First-principles data

Crystal & Space group & Case & Functional & Remark & Energy of formation [eV per atom] & experiment \\
\hline
zirconium tin sulfide ZrSn₃S₈ & P2/m & - & LDA & doubtful: it includes the strain energy of another functional's geometry & -0.77 & - \\
Sn3Se4S2 & P-1 & - & PBE+D3(BJ) & - & -0.42 & - \\
tetradymite-type Bi₂Se₂Te & - & atomically thin sheet, 1L & LDA & - & -0.23 & - \\
hafnium titanium vanadium nitride HfTi₄VN₆ & P3m1 & - & r2SCAN & - & -1.82 & - \\
Bi₂Sb₂SeSTe₄ & - & atomically thin sheet & PBE+D3(BJ) & doubtful: it includes the strain energy of another functional's geometry & -0.17 & - \\
rutile HfO₂ & - & - & PBE & - & -3.55 & HfO2 (phase not stated): formation enthalpy -271.5 kcal/mol (298 K) \\
Cs₄PBr & R3̄m & - & r2SCAN & doubtful: it includes the strain energy of another functional's geometry & -0.89 & - \\
TiVNb2O8 & Immm & - & PBEsol & - & -2.76 & - \\
potassium tantalum niobium oxide K₃TaNb₂O₉ & Cmmm & - & PBEsol & - & -2.66 & - \\
Pd4Sb4TeSe3 & R3 & - & r2SCAN & - & -0.42 & - \\
Sc₂BC₂ & I4/mmm & - & PET-OMat-S (machine-learned potential) & - & -0.62 & - \\
ZrSeTe & R3m & - & PBE+D3(BJ) & - & -0.98 & - \\
YAuMg intermetallic & P6̄2m & - & r2SCAN+rVV10 & doubtful: it includes the strain energy of another functional's geometry & -0.47 & - \\
TaNbAsP & Cm & - & r2SCAN & - & -0.88 & - \\
molybdenum arsenide MoAs₂ & C2/m & - & PET-OMAD-S (machine-learned potential) & - & -0.32 & - \\
PdSn4 & Ccce & - & r2SCAN & doubtful: it includes the strain energy of another functional's geometry & -0.16 & formation enthalpy -135 kJ/mol, or -0.2798 eV/atom \\